Simulation summary

Crystal, Symmetry, System, Theory, Remark, Result, observed
PbSi5C5Sn, P3m1, at the lattice parameters of GeSi5C5Sn, TPSS, -, density of states N(E) averaged over approximately EF ± 0.4 eV 0.186 states/eV per atom, -
Co2FeAl, Cmcm, -, LDA, -, density of states N(E) averaged over approximately EF ± 0.4 eV 0.466 states/eV per atom; spin polarization P close to the Fermi level -1.12 %; highest spin magnetic moment among all atomic sites 2.865 μB, "CoFe0.5Al0.5 (Pm-3m): ordered moment 2.68 μB (film, 10 nm, for Fe, 300 K, XMCD sum rules)"
NbWMo2Se8, Pmm2, -1.5% biaxial strain in the (010) plane, GFN1-xTB (tight binding), -, density of states N(E) averaged over approximately EF ± 0.4 eV 0.315 states/eV per atom; total energy per atom referenced to zero strain 4.145 meV/atom; average in-plane stress (tensile positive) -2.466 GPa, -
PdSe, P42/m, -, AM05, -, density of states N(E) averaged over approximately EF ± 0.4 eV 0.224 states/eV per atom, -
hP12-WB2, P63/mmc, -, PBE, -, density of states N(E) averaged over approximately EF ± 0.4 eV 0.282 states/eV per atom, -
Hf3Nb2Mo3N8, Pm, "ε_[100] = +1.5%, uniaxial", r2SCAN, -, density of states N(E) averaged over approximately EF ± 0.4 eV 0.380 states/eV per atom, -
Fe14CoNi, Cmmm, +2% biaxial strain in the (001) plane, PBE, -, density of states N(E) averaged over approximately EF ± 0.4 eV 0.794 states/eV per atom; spin polarization P close to the Fermi level -6.20 %; highest spin magnetic moment among all atomic sites 2.591 μB, -
Ta2W2Se5Te3, P3m1, under biaxial strain of -2.25% in the (0001) plane, PBE+SOC, "doubtful: the average over energy may be far from the value at the Fermi level itself, and can even change the other way", density of states N(E) averaged over approximately EF ± 0.4 eV 0.431 states/eV per atom, -
TaNbMoSi6, P2, -, PBE, -, density of states N(E) averaged over approximately EF ± 0.4 eV 0.321 states/eV per atom, -
WMo6CrN8, Pm, -, revPBE, -, density of states N(E) averaged over approximately EF ± 0.4 eV 0.456 states/eV per atom, -
In6N5P, P3m1, "+1.6% equibiaxial strain in (0001), other strain components zero", LAK, -, density of states N(E) averaged over approximately EF ± 0.4 eV 0.051 states/eV per atom, -
VW2N3, R32, "ordering with R32 symmetry, 42% of pairs unlike", RPBE, -, density of states N(E) averaged over approximately EF ± 0.4 eV 0.485 states/eV per atom, -
Ag2ZnSnTe4, Ama2, -, PBEsol, -, density of states N(E) averaged over approximately EF ± 0.4 eV 0.373 states/eV per atom; relative energy vs. I-4 ordering 57.39 meV/atom, -
CaZn2, Imma, -, PBEsol, -, density of states N(E) averaged over approximately EF ± 0.4 eV 0.538 states/eV per atom; melting temperature 951.8 K, melting point 977 K
ZrVSe4, Pc, -3.6% biaxial strain in the (001) plane, RPBE, -, density of states N(E) averaged over approximately EF ± 0.4 eV 0.341 states/eV per atom; spin polarization P close to the Fermi level 66.04 %; highest spin magnetic moment among all atomic sites 1.288 μB, -
Sn4C9Si3, P3m1, under biaxial strain of +2.4% in the (0001) plane, LDA, -, density of states N(E) averaged over approximately EF ± 0.4 eV 0.155 states/eV per atom, -
Sn2SSe3, P-6m2, at the lattice parameters of W2SSe3, PBE+D3(BJ), doubtful, density of states N(E) averaged over approximately EF ± 0.4 eV 0.591 states/eV per atom, -
CoWP, Pnma, sheared by +3.6% between the [001] and [100] axes, PBEsol, "doubtful: the average over energy may be far from the value at the Fermi level itself, and can even change the other way", density of states N(E) averaged over approximately EF ± 0.4 eV 0.618 states/eV per atom, -
Co3Ag, I4/mmm, no spin, LAK, -, density of states N(E) averaged over approximately EF ± 0.4 eV 1.885 states/eV per atom, -
Fe5B2P, I4/mcm, under biaxial strain of +3% in the (001) plane, rev-vdW-DF2, -, density of states N(E) averaged over approximately EF ± 0.4 eV 0.987 states/eV per atom; spin polarization P close to the Fermi level -40.37 %; highest spin magnetic moment among all atomic sites 1.895 μB, "unstrained Fe5B2P (tetragonal, I4/mcm): ordered moment 1.73 μB (for Fe, magnetization)"
Mo3ReS8, P-6m2, "+2% [11-20] uniaxial strain, lateral dimensions fixed", GFN1-xTB (tight binding), -, density of states N(E) averaged over approximately EF ± 0.4 eV 0.198 states/eV per atom; total energy per atom referenced to zero strain 2.920 meV/atom; longitudinal stress in uniaxial tension (+) or compression (−) 2.614 GPa, -
Fe8Co7Ni, P4/mmm, -, r²SCAN+rVV10, -, density of states N(E) averaged over approximately EF ± 0.4 eV 0.490 states/eV per atom; spin polarization P close to the Fermi level -52.31 %; highest spin magnetic moment among all atomic sites 3.057 μB, -
LaZn3Si2, P6/mmm, starting from the P6/mmm structure, rev-vdW-DF2, -, density of states N(E) averaged over approximately EF ± 0.4 eV 0.455 states/eV per atom, -
Fe2PtPdNi8, P2/m, "+3% equibiaxial strain in (001), other strain components zero", PBE, -, density of states N(E) averaged over approximately EF ± 0.4 eV 1.150 states/eV per atom; spin polarization P close to the Fermi level -61.54 %; highest spin magnetic moment among all atomic sites 3.021 μB; total energy per atom referenced to zero strain 26.12 meV/atom; average in-plane stress (tensile positive) 11.13 GPa, -
RuCo2NiSi8, C2/m, external pressure of 3 GPa, PBEsol, -, density of states N(E) averaged over approximately EF ± 0.4 eV 0.347 states/eV per atom, -
NbWTi2O8, Cm, -, PBEsol, -, density of states N(E) averaged over approximately EF ± 0.4 eV 0.169 states/eV per atom, -
Sn7Se6Te, C2/m, at the lattice parameters of Ge7Se6Te, r2SCAN, -, density of states N(E) averaged over approximately EF ± 0.4 eV 0.141 states/eV per atom, -
TaTi3O8, C222, -, LDA, doubtful, density of states N(E) averaged over approximately EF ± 0.4 eV 0.377 states/eV per atom; spin polarization P close to the Fermi level 9.02 %, -
TiNbCo4, R-3m, sheared by +0.75% between the [1-100] and [0001] axes, PBEsol, -, density of states N(E) averaged over approximately EF ± 0.4 eV 1.415 states/eV per atom; total energy per atom referenced to zero strain 0.242 meV/atom; shear stress σs 0.852 GPa, -
Ag5CuSn2, Pm, "ε_[010] = +2%, uniaxial", PBE, -, density of states N(E) averaged over approximately EF ± 0.4 eV 0.270 states/eV per atom, -
Fe3Ga3N4Cl4, Imm2, under biaxial strain of +0.8% in the (001) plane, PBEsol, -, density of states N(E) averaged over approximately EF ± 0.4 eV 0.475 states/eV per atom; spin polarization P close to the Fermi level -20.46 %; highest spin magnetic moment among all atomic sites 3.362 μB; total energy per atom referenced to zero strain 0.793 meV/atom; average in-plane stress (tensile positive) 1.167 GPa, -
HfSi2Ge3, Cm, -, PBE, -, density of states N(E) averaged over approximately EF ± 0.4 eV 0.308 states/eV per atom, -